Simulation summary

Task: estimate the HISS result for La2FeAlO6 [I4/m] (-1.5% biaxial strain in the (001) plane) (remark: not the ground state).
Answer: V/N 11.1 Å³/atom

Q: What does r2SCAN-L give for galena (PbS)?
A: The V/N is 26.7 Å³/atom.
In the lab, PbS (Fm-3m) shows a volume of 26.15 Å³/atom (diffraction).

Task: estimate the GFN1-xTB (tight binding) result for Ga₃AlAs₄ [Cm].
Answer: V/N 24.8 Å³/atom

Task: estimate the optB86b-vdW result for HfPt2S4Se2 [P-3m1].
Answer: V/N 20.9 Å³/atom